Computed values

1. tetragonal terbium digermanate: HSE06 (remark: 4f levels left out) calculated Eg (direct) 5.75 eV, bandgap calculated with spin–orbit coupling (SOC) 5.73 eV
2. GaN (gallium(III) nitride) in P4_2/mnm: HSE06 calculated Eg (direct) 3.19 eV, bandgap calculated with spin–orbit coupling (SOC) 3.19 eV, volumetric mass density 5.84 g cm⁻³, energy relative to competing phases 51 meV per atom; vs experiment: GaN (2H, P63mc): band gap = 3.39 eV (direct); GaN (hexagonal, P63mc): density = 6.1 g/cm³ (293 K); GaN (wurtzite, P63mc): band gap = 3.42 eV
3. B2TeO6 in R-3: r2SCAN calculated Eg (direct) 4.28 eV
4. AsTeSe in C2/m: HSE06 calculated Eg (direct) 0.65 eV, bandgap calculated with spin–orbit coupling (SOC) 0.42 eV
5. HfMg3Cs2Se6 in P2_1/c: HSE06 calculated Eg (direct) 2.75 eV, bandgap calculated with spin–orbit coupling (SOC) 2.54 eV
6. Ta12MoO33 in C2: HSE06 calculated Eg (direct) 4.12 eV, bandgap calculated with spin–orbit coupling (SOC) 3.72 eV
7. WCrO6 in P2_1/c: HSE06 calculated Eg (direct) 3.41 eV, bandgap calculated with spin–orbit coupling (SOC) 3.34 eV
8. Bi2GeS4 in R-3m: HSE06 calculated Eg (direct) 1.22 eV, bandgap calculated with spin–orbit coupling (SOC) 0.74 eV
9. GaZnAgTe3 in C222_1: HSE06 calculated Eg (direct) 1.46 eV, bandgap calculated with spin–orbit coupling (SOC) 1.19 eV
10. NbHfO3N in P2_1: HSE06 calculated Eg (direct) 3.87 eV
11. BaHfSeS2 in Pnma: HSE06 calculated Eg (direct) 1.64 eV, bandgap calculated with spin–orbit coupling (SOC) 1.56 eV
12. Zn3CdSeS3 in Cm: HSE06 calculated Eg (direct) 2.66 eV
13. SrTa2O6 (strontium metatantalate) in P-31m: HSE06 calculated Eg (direct) 6.06 eV; vs experiment: SrTa2O6 (orthorhombic, Pnma): band gap = 4.4 eV
14. Si6P2S9 in C2: HSE06 calculated Eg (direct) 3.23 eV, volumetric mass density 2.40 g cm⁻³, energy relative to competing phases 89 meV per atom
15. CoCrO4 (cobalt(II) chromate) in R-3: r2SCAN+U+rVV10 calculated Eg (direct) 2.16 eV
16. Hf2B2O7 in Pnma: HSE06 calculated Eg (direct) 6.58 eV, volumetric mass density 7.64 g cm⁻³, energy relative to competing phases 7 meV per atom
17. HfNI (hafnium nitride iodide) in Pmmn: HSE06 calculated Eg (direct) 2.60 eV
18. Ir2SiO5 in P-1: HSE06 calculated Eg (direct) 2.55 eV, bandgap calculated with spin–orbit coupling (SOC) 2.54 eV, volumetric mass density 9.42 g cm⁻³, energy relative to competing phases 260 meV per atom
19. ThZn2Rb2Se3S2 in Cmcm: HSE06 calculated Eg (direct) 2.23 eV, bandgap calculated with spin–orbit coupling (SOC) 2.17 eV
20. Be4GeS6 in I-42d: HSE06 calculated Eg (direct) 3.31 eV, bandgap calculated with spin–orbit coupling (SOC) 3.28 eV, volumetric mass density 2.81 g cm⁻³, energy relative to competing phases 42 meV per atom
21. Fe2YO5 in P2_1/c: r2SCAN+U calculated Eg (direct) 0.66 eV
22. Lu2Pr2SrO7 in P2_1: r2SCAN (remark: 4f levels left out) calculated Eg (direct) 4.48 eV
23. SnBe2SiSbAs3 in P222_1: HSE06 calculated Eg (direct) 1.09 eV, bandgap calculated with spin–orbit coupling (SOC) 0.96 eV
24. Hf4O10Te in P2_1: HSE06 calculated Eg (direct) 4.46 eV
25. NbSbO5 in Cc: HSE06 calculated Eg (direct) 4.17 eV
26. Ti2SO10H6 in C2/c: r2SCAN calculated Eg (direct) 3.83 eV
27. AlAs (aluminium arsenide): r2SCAN calculated Eg (direct) 2.60 eV; vs experiment: smallest direct gap = 3.14 eV (zincblende, 300 K, transmission)
28. CdMg2TeSe2 in Pmn2_1: HSE06 calculated Eg (direct) 1.94 eV, bandgap calculated with spin–orbit coupling (SOC) 1.85 eV
29. K5Au3Hf4O12 in P-62m: HSE06 calculated Eg (direct) 2.80 eV, bandgap calculated with spin–orbit coupling (SOC) 2.63 eV
30. KBiO3 (potassium bismuthate) in P6_322: HSE06 calculated Eg (direct) 2.83 eV, volumetric mass density 5.73 g cm⁻³
31. Cs2O in Fd-3m: HSE06 calculated Eg (direct) 2.29 eV, bandgap calculated with spin–orbit coupling (SOC) 2.19 eV; vs experiment: Cs2O (R-3m): smallest direct gap = 2.2 eV (powder, 4.2 K, optical absorption), band gap = 2.0 eV
32. PbTeSe3 in R3c: HSE06 calculated Eg (direct) 1.10 eV